DFT results

In5PAs4 in I-4 | GFN1-xTB (tight binding) | B_0 55 GPa
B1 sodium bromide | PBE+D3 | mean high-frequency relative permittivity 2.876 | long-wavelength refractive index n_∞ averaged over polarisation directions 1.696 | signed birefringence (n_ε − n_ω) 0.000 [observed: electronic permittivity = 2.59, refractive index = 1.641 (NaCl type, at 589 nm, 291 K)]
L12-ordered Au3Cu, -1% [001] uniaxial strain | DFT-r2SCAN (remark: doubtful) | D(E) averaged from about 0.2 eV below to about 0.2 eV above E_F 0.317 states/eV per atom
TiBiSc2O6 in R3 | PET-OMat-S (machine-learned potential) | C44 48.99 GPa
NbMoTe4, free-standing 2D crystal, biaxially strained in plane by +4% | DFT-PBEsol | D(E) averaged from about 0.2 eV below to about 0.2 eV above E_F 0.766 states/eV per atom | mean normal membrane stress (tension positive) 2.756 N/m
ZnFeNiO4 in Imma | DFT-PBE | unit cell dimension a 5.804 Å | lattice constant b 5.826 Å | unit cell dimension c 8.360 Å | D_calc 5.731 g/cm³ | average nearest-neighbor distance ⟨d_NN⟩ 1.923 Å | minimum distance from Ni to its nearest neighbors 1.976 Å
CoFe in P-6m2, biaxially strained by -0.5% in the (0001) plane | DFT-r2SCAN | magnetic moment 2.32 μ_B/atom [observed: unstrained CoFe (Pm-3m): saturation moment per atom = 2.5 μB (0 K)]
Pb7GeO8 in Cm | rev-vdW-DF2 | unit cell dimension a 5.095 Å | lattice constant b 4.932 Å | unit cell dimension c 23.65 Å | D_calc 9.228 g/cm³ | average nearest-neighbor distance ⟨d_NN⟩ 2.189 Å | lattice parameter β (conventional cell) 90.53 °